{"formula": "ordered NaTa₀.₅Nb₀.₅S₃", "sg": "R3, No. 146", "xc": "PBEsol", "average volume per atom [Å^3/atom]": 22.1}
{"formula": "YF₃ (yttrium trifluoride)", "sg": "Pm-3m, No. 221", "xc": "PBEsol", "average volume per atom [Å^3/atom]": 20.3, "observed": "YF3 (Pnma): volume = 11.96 Å³/atom (diffraction)"}
{"formula": "Zn2Sn2Sb3P", "sg": "P1", "xc": "r2SCAN", "average volume per atom [Å^3/atom]": 29.1}
{"formula": "In3GaP3As", "sg": "Cm", "xc": "SevenNet-0 (machine-learned potential)", "average volume per atom [Å^3/atom]": 25.6}
{"formula": "Y₂AlN₃", "sg": "Immm, No. 71", "xc": "PBE", "average volume per atom [Å^3/atom]": 12.9}
{"formula": "ordered In₀.₂Al₀.₈", "sg": "I4/mmm, No. 139", "xc": "PBE", "average volume per atom [Å^3/atom]": 18.7}
{"formula": "Bi2InSbTeSe5", "sg": "Cm", "xc": "PET-OMat-S+D3(BJ) (machine-learned potential)", "average volume per atom [Å^3/atom]": 28.3}
{"formula": "Ru₂PtNi₂Al₅", "sg": "P4/mmm, No. 123", "xc": "r2SCAN", "average volume per atom [Å^3/atom]": 12.9}
{"formula": "ordered Cd₀.₈Zn₀.₂S", "sg": "Cm, No. 8", "xc": "PW91", "average volume per atom [Å^3/atom]": 25.1}
{"formula": "In2Al2PAs3", "sg": "Pmm2", "xc": "r2SCAN", "average volume per atom [Å^3/atom]": 24.8}
{"formula": "Cu₃TaTe₂Se₂", "sg": "Cmm2, No. 35", "xc": "PBEsol", "average volume per atom [Å^3/atom]": 23.6}
{"formula": "ordered Mg₀.₂₅Cd₀.₂₅Zn₀.₅S", "sg": "P3m1, No. 156", "xc": "PBEsol", "average volume per atom [Å^3/atom]": 21.3}
{"formula": "SnCd₂Se₂Te", "sg": "P3m1, No. 156", "xc": "SevenNet-l3i5 (machine-learned potential)", "average volume per atom [Å^3/atom]": 26.5}
{"formula": "Y₃Ni₂PdAl₃", "sg": "P-6, No. 174", "xc": "MACE-MPA-0 (machine-learned potential)", "average volume per atom [Å^3/atom]": 19.1}
{"formula": "HfZrNbGeO₈", "sg": "P222, No. 16", "xc": "MACE-MPA-0 (machine-learned potential)", "average volume per atom [Å^3/atom]": 10.8}
{"formula": "TaW", "sg": "P2/m, No. 10", "xc": "r2SCAN", "average volume per atom [Å^3/atom]": 16.8}
{"formula": "Bi₂O₂Te (bismuth oxytelluride)", "sg": "I4/mmm, No. 139", "xc": "PBE+D4", "average volume per atom [Å^3/atom]": 20.5}
{"formula": "WN₂ (tungsten dinitride)", "sg": "P-6m2, No. 187", "xc": "RPBE", "average volume per atom [Å^3/atom]": 9.8, "observed": "WN2 (R-3m): volume = 13.18 Å³/atom (diffraction)"}
{"formula": "ordered YSc₁.₅In₁.₅N₄", "sg": "Pmm2, No. 25", "xc": "r2SCAN", "average volume per atom [Å^3/atom]": 12.7}
{"formula": "CsCl-type MgPd", "xc": "EAM (force field)", "average volume per atom [Å^3/atom]": 18.0, "observed": "volume = 15.19 Å³/atom (diffraction)"}
{"formula": "1T-titanium(IV) selenide", "sg": "P-3m1, No. 164", "xc": "optB88-vdW", "average volume per atom [Å^3/atom]": 22.7, "observed": "volume = 21.60 Å³/atom (diffraction)"}
{"formula": "ordered Cs₀.₅Li₀.₅Cl", "sg": "P4/nmm, No. 129", "xc": "PBE", "average volume per atom [Å^3/atom]": 29.4}
{"formula": "MgZn₂S₃", "sg": "R3m, No. 160", "xc": "PET-OMat-S+D3(BJ) (machine-learned potential)", "average volume per atom [Å^3/atom]": 20.4}
{"formula": "alpha-bismuth trioxide", "xc": "MACE-MPA-0 (machine-learned potential)", "average volume per atom [Å^3/atom]": 17.2, "observed": "volume = 16.47 Å³/atom (diffraction)"}